CdSiO3 (P21/c): calculated and measured properties

Density
- calculated, DFT (r2SCAN): 4.92 g/cm³
- calculated, r²SCAN+rVV10: 4.98 g/cm³
- calculated, DFT-PBEsol: 4.93 g/cm³
- measured: 4.928 g/cm³

Volume
- calculated, PET-OMat-S+D3(BJ) (machine-learned potential): 12.97 Å³/atom
- calculated, DFT-PBE: 13.23 Å³/atom
- calculated, DFT (LDA): 12.25 Å³/atom
- calculated, PBE0: 12.8 Å³/atom
- calculated, RPBE: 13.8 Å³/atom
- calculated, r²SCAN0: 12.52 Å³/atom
- calculated, optB86b-vdW: 12.86 Å³/atom
- calculated, DFT-PBEsol: 12.7 Å³/atom
- calculated, DFT (r2SCAN): 12.72 Å³/atom
- calculated, revPBE+D3: 12.92 Å³/atom
- calculated, r²SCAN+D4: 12.61 Å³/atom
- calculated, hybrid DFT (HSE06): 12.8 Å³/atom
- calculated, rev-vdW-DF2: 12.89 Å³/atom
- calculated, BEEF-vdW: 13.34 Å³/atom
- measured: 12.62 Å³/atom (293 K, diffraction)

Formation energy
- calculated, vdW-DF2: -2.29 eV/atom
- calculated, DFT (LDA): -2.411 eV/atom
- calculated, DFT-PBEsol: -2.174 eV/atom
- calculated, HSEsol: -2.288 eV/atom
- calculated, hybrid DFT (HSE06): -2.234 eV/atom
- calculated, vdW-DF-cx: -2.189 eV/atom
- calculated, PET-OMat (a learned potential that was trained on PBE), at its own relaxed structure and not DFT's: -2.121 eV/atom
- calculated, revPBE+D3: -2.068 eV/atom
- calculated, r²SCAN+D4: -2.402 eV/atom
- calculated, RPBE: -1.98 eV/atom
- calculated, DFT (r2SCAN): -2.365 eV/atom
- calculated, DFT-PBE: -2.112 eV/atom
- calculated, PBE0: -2.239 eV/atom
- calculated, B3LYP: -2.324 eV/atom
- measured: -1189 kJ/mol, or -2.465 eV/atom (formation enthalpy, monoclinic, 298 K)

Band gap
- calculated, PBE0: 5.16 eV
- calculated, SCAN: 3.23 eV
- calculated, DFT-PBEsol: 2.64 eV
- calculated, DFT (LDA): 2.75 eV
- calculated, HSEsol: 4.30 eV
- calculated, AM05: 2.72 eV
- calculated, hybrid DFT (HSE06): 4.44 eV
- calculated, PBEsol+D3: 2.67 eV
- calculated, BLYP: 2.50 eV
- calculated, DFT-PBE: 2.58 eV
- calculated, vdW-DF2: 2.36 eV
- calculated, MS2: 2.91 eV
- calculated, RPBE: 2.54 eV
- calculated, r²SCANh: 4.23 eV
- measured: 5.1 eV (powder, 10 K, synchrotron UV-VUV luminescence excitation edge)